LDA predicts that a two-dimensional crystal of SnO (tin(II) oxide) (Pmn21) (4L) has a calculated band gap of 1.61 eV. Measurements on SnO (P4/nmm) find an optical gap of 4.2 eV (nanostructure, 1 layer, electron energy-loss onset). RPBE predicts that intermetallic Co2AlPb2(10-10) surface (P-3m1) (t_film = 6.9 Å) has a calculated band gap of 0.00 eV.